PBE+D2 run on B2 ScAg [Pm-3m] finished: V/N = 20.3 Å³ per atom [lab value: volume 19.86 Å³/atom (diffraction)]
rev-vdW-DF2 run on LuSBr [Pmmn] finished: V/N = 27.7 Å³ per atom
DFT-r2SCAN run on Sn3C2Ge [P63mc] finished: V/N = 19.8 Å³ per atom
DFT-r2SCAN run on tetragonal Ag1 In2 Sn2 [I4mm, No. 107], (001) plane strained biaxially by -2.25% (remark: doubtful: this method may have relaxed the cell to another structure than the given one) finished: V/N = 24.5 Å³ per atom